Relaxed structures from a DFT study of 2H-MoS2 (P63/mmc) with Sb on 6.25% of the S sites (2.3×10²¹ cm⁻³); bulk layered crystal, periodic array of neutral dopants, at the undoped r2SCAN+rVV10 lattice

They can include metastable forms, forms that only their symmetry keeps from distorting, and reference structures, such as a clean host or a free molecule. Many lattices were held, and may come from another functional.

A doped cell (Mo8SbS15), relaxed in r2SCAN+rVV10 on the undoped crystal's lattice:
{"group": "P3m1", "cell": {"a": 6.346, "c": 12.436}, "sites": [["Mo", "1a", 0, 0, 0.2441], ["Mo", "1b", "1/3", "2/3", 0.7549], ["Mo", "3d", 0.3329, 0.1664, 0.7556], ["Mo", "3d", 0.5007, 0.0015, 0.2427], ["S", "1a", 0, 0, 0.6297], ["S", "1a", 0, 0, 0.8806], ["S", "1b", "1/3", "2/3", 0.121], ["S", "3d", 0.0005, 0.5002, 0.8805], ["S", "3d", 0.3316, 0.1658, 0.1182], ["S", "3d", 0.3325, 0.1662, 0.3684], ["S", "3d", 0.5008, 0.0015, 0.6305], ["Sb", "1b", "1/3", "2/3", 0.4076]]}

A doped cell (Mo8SbS15, net moment 0.7 μB), relaxed in r2SCAN+rVV10 on the undoped crystal's lattice:
{"group": "P3m1", "cell": {"a": 6.346, "c": 12.436}, "sites": [["Mo", "1a", 0, 0, 0.2431], ["Mo", "1b", "1/3", "2/3", 0.7543], ["Mo", "3d", 0.3329, 0.1665, 0.755], ["Mo", "3d", 0.5007, 0.0014, 0.2417], ["S", "1a", 0, 0, 0.629], ["S", "1a", 0, 0, 0.8799], ["S", "1b", "1/3", "2/3", 0.1202], ["S", "3d", 0.0005, 0.5003, 0.8798], ["S", "3d", 0.3316, 0.1658, 0.1175], ["S", "3d", 0.3325, 0.1663, 0.3675], ["S", "3d", 0.5008, 0.0015, 0.6298], ["Sb", "1b", "1/3", "2/3", 0.4067]]}
